We ran MS2 on aluminum arsenide and found that its calculated bandgap is 1.80 eV. Experiment gives AlAs (F-43m) a band gap of 2.16 eV.
We ran DFT-PBEsol on Pd12InPb3 (Im-3m) and found that its calculated bandgap is 0.00 eV.
When YInAl4N6 (Cm) is calculated with DFT-PBE, the calculated bandgap is 2.40 eV.
We ran HSEsol on the In2ScAlN4(010) surface (Cm, monoclinic) (slab thickness = 3.4 Å) and found that its calculated bandgap is 2.64 eV.
We ran PBE0@PBE on spinel zinc indate and found that its calculated bandgap is 3.36 eV.
We ran DFT (LDA) on scotlandite (lead sulfite) and found that its calculated bandgap is 3.17 eV.
We ran DFT-PBEsol on the (11-20) surface of InGaAl2N4 (P3m1) (8.1 Å film) and found that its calculated bandgap is 1.30 eV.
When the NaTaN2(11-20) surface (R-3m, rhombohedral) (slab thickness = 9.3 Å) is calculated with HSE06@PBE, the calculated bandgap is 2.62 eV.
We ran hybrid DFT (HSE06) on the InAlPAs(11-20) surface (P3m1, trigonal) (slab thickness = 8.2 Å) and found that its calculated bandgap is 2.35 eV.
When the rutile-type ruthenium dioxide(100) surface (slab thickness = 6.7 Å) is calculated with AM05, the calculated bandgap is 0.00 eV. Experiment gives bulk RuO2 (P42/mnm) a band gap of 0 eV (a metal, no gap).
We ran PBE+D3(BJ) on indium monoselenide (Cm, monoclinic) and found that its calculated bandgap is 0.28 eV. When InSe (phase not stated) is measured, the band gap is 1.26 eV (direct).
We ran PBE0@PBE on a (100) film of CsNa2BO3 (about 9 Å thick) and found that its calculated bandgap is 4.07 eV.
When Ge4Se3S (R3m, rhombohedral) is calculated with GW (G₀W₀@PBE), the calculated bandgap is 0.50 eV. As measured, GeS0.25Se0.75 (alloy, Pnma) has a band gap of 1.27 eV (nanostructure, diffuse reflectance).
When Hf2Zr2Si3GeO16 (P-4m2, tetragonal) is calculated with DFT-PBEsol, the calculated bandgap is 4.71 eV.
When MgHf2N3I (P4/mmm, tetragonal) is calculated with PW91, the calculated bandgap is 0.00 eV.
When the NiAs-type SnCu(10-10) surface (slab thickness = 14.6 Å) is calculated with DFT (LDA), the calculated bandgap is 0.00 eV.
We ran DFT-PBE on a (110)-cut slab of gallium bismuthide (approximately 11 Å thick, with Sb on the outermost Bi sites) and found that its calculated bandgap is 0.00 eV.
We ran DFT (r2SCAN) on MoV4Si3 (I4/mcm, tetragonal) and found that its calculated bandgap is 0.00 eV.
We ran hybrid DFT (HSE06) on the (11-20) surface of B2NP (R3m) (8.7 Å film) and found that its calculated bandgap is 1.10 eV.
When the NaSbSSe(11-20) surface (R3m, rhombohedral) (slab thickness = 10.2 Å) is calculated with DFT-PBE, the calculated bandgap is 1.07 eV.
When the YSeH(11-20) surface (P-6m2, hexagonal) (slab thickness = 3.8 Å) is calculated with HSE06@PBE, the calculated bandgap is 1.99 eV.
When cristobalite-type germanium dioxide (P4_12_12, tetragonal) is calculated with HSE06@PBE, the calculated bandgap is 5.07 eV. Measurements on GeO2 (rutile, P42/mnm) find a band gap of 4.68 eV.
When AgBiCrMoO8 (I-4, tetragonal) is calculated with rVV10+U, the calculated bandgap is 1.37 eV.
We ran MS2 on the MoAlB MAB phase(001) surface (slab thickness = 7.7 Å) and found that its calculated bandgap is 0.00 eV. In the lab, bulk MoAlB (Cmcm) shows a band gap of 0 eV (a metal, no gap).
When a 2D form of CdI2-type tin diselenide (2-layer) is calculated with PBE+D3(BJ), the calculated bandgap is 0.65 eV. In experiments on bulk SnSe2 (1T layered hexagonal (trigonal), P-3m1), the band gap is 1.21 eV (77.6 K, scanning tunneling spectroscopy).
When antifluorite lithium selenide is calculated with DFT-PBE, the calculated bandgap is 2.97 eV.
When rock-salt YSe (Fm-3m) is calculated with DFT-PBE, the calculated bandgap is 0.00 eV. Experimentally, YSe (Fm-3m) has a band gap of 0 eV (a metal, no gap).
When Hf2SiGe3N8 (Cm, monoclinic) is calculated with PBE0@PBE, the calculated bandgap is 3.05 eV.
When the Cu2HgZn(110) surface (Pmmm, orthorhombic) (slab thickness = 6.4 Å) is calculated with PW91, the calculated bandgap is 0.00 eV.
We ran DFT (LDA) on the wurtzite zinc sulfide(10-10) surface (P6_3mc, hexagonal) (slab thickness = 6.6 Å) and found that its calculated bandgap is 2.29 eV. In the lab, bulk ZnS (2H, P63mc) shows a band gap of 3.91 eV (2 K, gap at Gamma).
We ran DFT (r2SCAN) on Hf2PtNiSn2 (R3m, rhombohedral) and found that its calculated bandgap is 0.71 eV.
When a 2D form of Hf3Zr2S9Se (Cm, monoclinic) (2-layer) is calculated with r2SCAN+D3(BJ)-ATM, the calculated bandgap is 1.30 eV.